- tetragonal MgCdCu2O4 (P4mm), at 7.5 gigapascals: LDA calculated E_gap 0.00 eV
- monoclinic Mg2Cd2P2BrCl (C2), uniaxial strain ∥ [010]: +0.5%: PET-OMAD-S (machine-learned potential) atomic volume 27.3 Å³/atom
- cubic RbOs2C6 (Fd-3m): MACE-MPA-0 (machine-learned potential) formation energy from the elements 1.71 eV per atom
- GaAlO3 (R3c), +3% uniaxial strain along [0001], other dimensions held: PBEsol hole effective mass mh* harmonically averaged over directions 1.440 m_e, ΔE vs. the undeformed cell 9.396 meV/atom, σ_uniaxial (tensile > 0) 11.30 GPa
- trigonal CoCu (P3m1), biaxial ε∥ = +1%, (0001) plane: PBE atomic volume 11.7 Å³/atom
- tetragonal Zr3NbO8 (P4/mmm), at 4.5 gigapascals: LDA atomic volume 10.1 Å³/atom
- Co5PdNi (Cm), -1% biaxial strain in the (001) plane: PBE atomic volume 11.5 Å³/atom
- orthorhombic GaAlB2N4 (Pmm2): PBEsol+D3(BJ) calculated E_gap 2.29 eV
- orthorhombic GeSi3O8 (Cmmm), biaxial ε∥ = +1.6%, (001) plane: PBEsol effective mass of electrons 0.41 m_e
- orthorhombic PbMnCO4 (Pnma): PBE+U a 7.148 Å, b 6.468 Å, unit cell dimension c 8.776 Å
- triclinic Ga8SnGeO16 (P-1), biaxial ε∥ = -1%, (010) plane: MACE-MPA-0+D3(BJ) (machine-learned potential) ΔE vs. the undeformed cell 1.893 meV/atom, average in-plane stress (tensile positive) -2.659 GPa
- cubic KNbH3 (Pm-3m), (111) in-plane biaxial strain of +2%, no out-of-plane cell relaxation: PBEsol (remark: without LO-TO splitting) highest-frequency Γ mode without LO–TO splitting 1327 cm⁻¹
- cubic MnTe (Fm-3m), AFM stacking of FM (111) layers: HSE06 calculated E_gap 0.88 eV; vs experimental value: MnTe (NiAs type, P63/mmc): optical gap 1.3 eV (bulk, p-d transition)
- tetragonal InSc2AlN4 (P-4m2), biaxial ε∥ = +1.5%, (001) plane: GW (G0W0 from PBE) calculated minimum direct band gap 2.771 eV
- triclinic NaLiLa2Hf4O12 (P1): MACE-MPA-0 (machine-learned potential) formation energy from the elements -3.46 eV per atom
- rhombohedral Cd5Se2Te3 (R-3m): LDA density of states within about 0.2 eV of the Fermi energy 0.336 states/eV per atom
- spinel ZnCr2S4 (Fd-3m), uniaxial strain ∥ [001]: -1%: PBE0 magnetic moment 0.86 Bohr magnetons per atom; vs experimental value: unstrained ZnCr2S4 (Fd-3m): saturation moment per atom 0.8571 μB (single crystal, in a saturating field, 1.5 K, pulsed-field magnetisation)
- tetragonal CoFe3 (P4/mmm): PBEsol density of states within about 0.2 eV of the Fermi energy 0.668 states/eV per atom, average vF 3.036 10⁵ m/s, spin polarization ratio near the Fermi energy 5.07 %, largest local spin magnetic moment μ_spin 2.570 μB
- Ta5VN3 (Cm): r²SCAN atomic volume 12.9 Å³/atom
- InP: PBE0@PBE calculated E_gap 1.74 eV; vs experimental value: band gap 1.42 eV
- orthorhombic Gd3Pt2Al2 (Pbcm): PBE+U a 5.784 Å, b 8.036 Å, unit cell dimension c 13.68 Å
- orthorhombic MgZn3Cl8 (Immm): PBEsol effective mass of electrons 0.35 m_e
- CSi3 (C2/m): PBEsol calculated E_gap 0.00 eV
- ZrWMo2N4 (P-3m1), -1% biaxial strain in the (11-20) plane: SevenNet-l3i5 (machine-learned potential) atomic volume 10.8 Å³/atom